We ran r2SCAN on InMnVO₆ (space group P4₂nm, tetragonal) and found that its largest spin moment on one atom is 2.850 μB.

We ran HSE03 on a two-dimensional (2D) nanosheet of chromium germanium telluride and found that its largest spin moment on one atom is 3.374 μB.

When Mn₃Pd₅Ni₆As₇ (space group P6̄, hexagonal) is calculated with PBE, the largest spin moment on one atom is 2.240 μB.

We ran PBE+U on NaKNiF4 (space group I4mm) (-1.2% biaxial strain in the (001) plane) and found that its largest spin moment on one atom is 1.846 μB.

We ran r2SCAN on MnZnO3 (space group R32) (+3% biaxial strain in the (0001) plane, other dimensions held) and found that its largest spin moment on one atom is 2.490 μB.

When NiN₆H₁₂O₄ (space group C2/m, monoclinic) (+3.6% strain along the [010] axis, no transverse cell relaxation) is calculated with rev-vdW-DF2, the largest spin moment on one atom is 1.452 μB, the energy relative to the unstrained cell is 0.501 meV/atom and the uniaxial stress, positive in tension is 1.161 GPa.

When alpha-manganese sulfide (space group Fm3̄m, cubic) (at 3 GPa) is calculated with HSEsol (remark: not the ground state), the largest spin moment on one atom is 4.496 μB. Measurements on MnS (α, Fm-3m) at ambient pressure find an ordered moment of 5 μB (for Mn, low temperature, neutron diffraction).

When sodium nickel oxide (space group P1̄, triclinic) (in the unit cell of NaMnO₂) is calculated with r2SCANh, the largest spin moment on one atom is 0.939 μB. In experiments on unstrained NaNiO2 (monoclinic Jahn-Teller distorted layered structure, C2/m), the ordered moment is 1 μB (powder, for Ni, neutron diffraction).

We ran PBE on double perovskite strontium nickel tungstate (space group I4/m, tetragonal) (remark: not the ground state) and found that its largest spin moment on one atom is 1.583 μB. Experiment gives it an ordered moment of 1.9 μB (tetragonal B-site ordered double perovskite, for Ni, 1.5 K, neutron powder diffraction).

We ran r2SCAN on KCrGeO4 (space group P213) and found that its largest spin moment on one atom is 2.760 μB.

We ran PBEsol on SbFeO₂F₂ (space group C2/c, monoclinic) (at 6 GPa) (remark: doubtful: the result may have an error that comes from the set-up or the analysis) and found that its largest spin moment on one atom is 3.660 μB.

We ran PBE+U on Mg₆MnCoO₈ (space group P4/mmm, tetragonal) and found that its largest spin moment on one atom is 4.570 μB.